At the HSE level, K<sub>2</sub>PdC<sub>2</sub> (P-3m1, trigonal) shows a calculated band gap of 2.27 eV. Experimentally, it has an optical gap of 2.55 eV (at the absorption edge's inflection point, at an unstated temperature, by diffuse reflectance, on a powder). At the r²SCAN+rVV10 level, a (1 0 -1)-oriented surface of CaMgCl<sub>4</sub> (P2/m, monoclinic) shows a surface energy of 0.36 J/m².